Calculated properties

Ag2Cd2InGa (Pm), +2.4% biaxial strain in the (001) plane; r2SCAN+D3(BJ)-ATM; density of states within about 0.2 eV of the Fermi energy 0.313 states/eV per atom; ΔE vs. the undeformed cell 5.878 meV atom⁻¹; ⟨σ_∥⟩ (tension positive) 1.984 GPa
Si2GeSn (Pmm2), +4.5% biaxial strain in the (001) plane, other dimensions held; DFT (r2SCAN) (remark: doubtful: the gap is so narrow that the bands may be crossed or inverted); calculated VBM–CBM gap 0.1 eV
orthorhombic SnSe (Pnma, No. 62); rev-vdW-DF2; V/N 27 A^3/atom [measured: SnSe (Fm-3m): volume = 27.27 Å³/atom (diffraction)]
Mg4Zn3O7 (R3m), -4.5% biaxial strain in the (11-20) plane; DFT (PBEsol); V/N 9 A^3/atom
PtNiCu2Al6 (P3m1), +0.5% biaxial strain in the (0001) plane; DFT (r2SCAN); V/N 15 A^3/atom
Ba3BiAs4 (Immm), +2.25% uniaxial strain along [001], other dimensions held; DFT (PBEsol); ΔE vs. the undeformed cell 3.191 meV atom⁻¹; uniaxial stress (tension positive) 1.427 GPa
CO2 phase I, at 8 GPa; HSE06+D3; calculated lowest direct bandgap 9.206 eV
CaNb2S6 (C2/m); DFT-LDA (remark: doubtful: it includes the strain energy of another functional's geometry); E_f -1.1 eV atom⁻¹